DFT results

compound; space group; system; theory; result; measured
Cu1 Fe8 Pt1; Cmmm, no. 65; -; GGA-PBEsol; calculated bandgap 0.00 eV; -
Ca1 Cs2 O4 Sn1; P1̄, no. 2; P-1 order; GGA-PBEsol; total energy with respect to the P2/m-ordered phase -16.38 meV/atom; -
Al5 As1 Ga1 P5; P3m1, no. 156; -2.4% biaxial strain in the (0001) plane; HSE06; perpendicular strain ε_⊥ along the (0001) normal 1.395 %; -
Mg1 O4 Ti2; Fd3̄m, no. 227; -; BEEF-vdW; net magnetic moment μ 0.25 μ_B/atom; -
Ir1 O6 Sn1 Sr2; C2/m, no. 12; -; r²SCAN+D3(BJ); E_f -2.15 eV/atom; -
Ag1 Au1 Cl6; P312, no. 149; at 1.5 GPa; PET-MAD-S 1.6+D3(BJ) (machine-learned potential); average volume per atom 22.3 Å3/atom; -
C30H15IN9; P1; at 4 GPa; rVV10; net magnetic moment μ 0.00 μ_B/atom; -
Al1 Cu1; R3̄m, no. 166; -; PET-OMat-S (machine-learned potential); average volume per atom 13.6 Å3/atom; Al1 Cu1 (C2/m): volume 14.03 Å³/atom (diffraction)